Within CHGNet 0.3.0 (machine-learned potential), LiHfZr2 (Pmm2) (at 3 GPa) is found to have a V/N of 21 Å3/atom. Within DFT (LDA), 1T-chromium diselenide is found to have a density of states N(E) averaged over approximately E$_{F}$ ± 0.2 eV of 0.618 states/eV per atom, a Fermi-surface average of v$_{F}$ of 3.399 10⁵ m/s, a spin polarisation of the electronic states near the Fermi level of 74.93 % and a highest spin moment of any atom of 2.276 Bohr magnetons. Sr$_{3}$SiSe (#156) was studied in PET-OMat-S (machine-learned potential), where its V/N equals 36 Å3/atom. cubic lithium niobate was studied in DFT (PBEsol), where its ΔH$_{f}$ equals -2.5 eV atom⁻¹. Experiment gives LiNbO3 (rhombohedral, R3c) a formation enthalpy of -1342 kJ/mol (powder, 298 K, oxide melt solution calorimetry with thermochemical cycle). Within SevenNet-0+D3(BJ) (machine-learned potential), ordered W$_{0.25}$Mo$_{0.75}$S$_{2}$ (#25) (biaxially strained by +2% in the (010) plane) is found to have a strain energy of 11.78 meV/atom and a mean in-plane normal stress in the tension-positive convention of 5.300 GPa. Within DFT (PBE), InGaPAs (#160) is found to have a lowest zone-center optical phonon frequency (negative if imaginary) of 55.95 cm^-1. Sb2S3 (R-3m) (-1.5% biaxial strain in the (0001) plane) was studied in PBE+D3(BJ), where its V/N equals 23 Å3/atom. When unstrained Sb2S3 (Pnma) is measured, the volume is 24.37 Å³/atom (diffraction). Within DFT (LDA), Rb4NCl (C2/m) (-2.4% biaxial strain in the (001) plane) (remark: doubtful: it relaxed to a cell whose proportions differ from the given one's by over 8%) is found to have a strain energy of 1.655 meV/atom and a mean in-plane normal stress in the tension-positive convention of -0.297 GPa. A two-dimensional (2D) nanosheet of ordered SnS$_{0.5}$Se$_{0.5}$ was studied in DFT (PBE) (remark: doubtful), where its ionisation energy equals 4.6 eV. Within PET-MAD-S 1.6+D3(BJ) (machine-learned potential), CaCdF$_{2}$I$_{2}$ (#166) is found to have a ΔH$_{f}$ of -1.9 eV atom⁻¹. Within DFT (PBE), CrCdSTe (P3m1) (on the lattice of CrMnSTe) is found to have a magnetic moment of 0.6 μ_B/atom. Ga5P2As3 (R3m) (+2.25% uniaxial strain along [11-20]) was studied in DFT (PBEsol), where its electron effective mass m* equals 0.06 m_e. Within DFT (PBEsol), niobium phosphide (NbP) (#109) (biaxially strained by +1.5% in the (110) plane) is found to have a strain energy of 9.335 meV/atom and a mean in-plane normal stress in the tension-positive convention of 6.475 GPa. Within DFT (PBEsol), CoNi$_{3}$ (#166) (uniaxially strained by -0.5% along [0001]) is found to have a magnetic moment of 0.9 μ_B/atom. Measurements on unstrained Co0.25Ni0.75 (alloy, Fm-3m) find a saturation moment per atom of 0.89 μB. Ag$_{2}$AuBi (#216) was studied in DFT (PBEsol), where its density of states N(E) averaged over approximately E$_{F}$ ± 0.2 eV equals 0.492 states/eV per atom and its Fermi-surface average of v$_{F}$ equals 7.060 10⁵ m/s. lonsdaleite (C) (P63/mmc) was studied in rSCAN, where its calculated smallest valence-to-conduction band gap at the same k-point equals 5.222 eV. Experiment gives C (diamond, Fd-3m) a smallest direct gap of 7.3 eV (298 K). Hg$_{4}$S$_{2}$SeTe (#156) (P3m1 configuration, 10% heteroatomic pairs) was studied in DFT (PBE), where its energy difference ΔE with respect to the P3m1 arrangement having 20% dissimilar-atom pairs equals 0.113 meV/atom. Within DFT (PBE), Ti$_{6}$CN$_{5}$ (#12) (+3% biaxial strain in (001), no Poisson relaxation) is found to have a calculated band gap of 0.0 eV. Within DFT (PBEsol), Ga$_{2}$BC$_{2}$ (#139) is found to have an a-axis lattice constant of 3.265 angstrom, a unit cell dimension c of 10.21 angstrom and a crystallographic density D$_{x}$ of 5.321 g/cm3. Within DFT (PBEsol), Sc$_{2}$Ni$_{2}$SnS (#160) (biaxially strained by -2% in the (0001) plane) is found to have an a-axis lattice constant of 4.078 angstrom, a unit cell dimension c of 20.48 angstrom, a crystallographic density D$_{x}$ of 6.050 g/cm3, an avg. NN distance r$_{NN}$ of 2.439 angstrom, a minimum first-shell coordination distance d$_{min}$ of S of 2.353 angstrom and a distance from sulfur to the furthest atom in its first coordination sphere of 2.950 angstrom. Within PW91, GaB$_{2}$N$_{2}$P (#156) (P = 15 GPa) is found to have a directionally averaged hole effective mass (harmonic mean) of 0.371 m_e. Cu2ZnSnS4 (I-42m) was studied in SCAN, where its calculated band gap equals 0.3 eV. Within DFT (r2SCAN), ordered W$_{0.375}$Mo$_{0.625}$N (#164) (biaxially strained by -3% in the (0001) plane) is found to have a calculated band gap of 0.0 eV. SrCaVMnO$_{6}$ (#47) was studied in DFT (PBEsol) (remark: doubtful), where its crystallographic density D$_{x}$ equals 5.118 g/cm3, its avg. NN distance r$_{NN}$ equals 2.034 angstrom, its a-axis lattice constant equals 3.804 angstrom, its b equals 5.292 angstrom, its unit cell dimension c equals 5.312 angstrom and its average of the 6 shortest interatomic distances from the V site equals 1.882 angstrom. Within DFT (PBEsol), Cu$_{3}$Au$_{5}$ (#139) (uniaxially strained by -2.4% along [110]) is found to have a density of states N(E) averaged over approximately E$_{F}$ ± 0.2 eV of 0.276 states/eV per atom, a strain energy of 1.773 meV/atom and a longitudinal stress in uniaxial tension (+) or compression (−) of -1.463 GPa. rock-salt lithium iodide was studied in HSE06@PBE, where its calculated smallest valence-to-conduction band gap at the same k-point equals 5.238 eV. As measured, it has an optical gap of 5.94 eV (lowest exciton peak). WSnTe$_{4}$ (#156) (P = 3 GPa) was studied in rev-vdW-DF2, where its a-axis lattice constant equals 3.630 angstrom, its unit cell dimension c equals 13.86 angstrom, its crystallographic density D$_{x}$ equals 8.535 g/cm3, its avg. NN distance r$_{NN}$ equals 2.877 angstrom, its minimum first-shell coordination distance d$_{min}$ of Sn equals 3.000 angstrom and its distance from tin to the furthest atom in its first coordination sphere equals 3.008 angstrom. Within PET-OMat-S (machine-learned potential), GeWO$_{5}$ (#107) (remark: without LO-TO splitting) is found to have a maximum zone-center phonon frequency (no LO-TO splitting) of 1015 cm^-1. Within PET-MAD-S 1.6 (machine-learned potential), ε-Au$_{3}$In is found to have a V/N of 19 Å3/atom. Experiment gives Au3In (Pmmn) a volume of 17.98 Å³/atom (diffraction). Within WC, ordered Ta$_{0.5}$Nb$_{0.5}$W (#10) (remark: doubtful: it includes the strain energy of another functional's geometry) is found to have a ΔH$_{f}$ of -0.1 eV atom⁻¹. Within DFT (PBE), NaMnF3 (Pm-3m) (remark: not the ground state) is found to have a lowest zone-center optical phonon frequency (negative if imaginary) of -105.8 cm^-1. Within PET-OMat-S (machine-learned potential), PdFe3 (Fm-3m) is found to have a G$_{H}$ of 44.96 GPa, a modulus of elasticity (Hill average) of 123.7 GPa, an elastic tensor component C$_{11}$ of 188.1 GPa, an elastic tensor component C$_{12}$ of 154.4 GPa and an elastic tensor component C$_{44}$ of 84.62 GPa.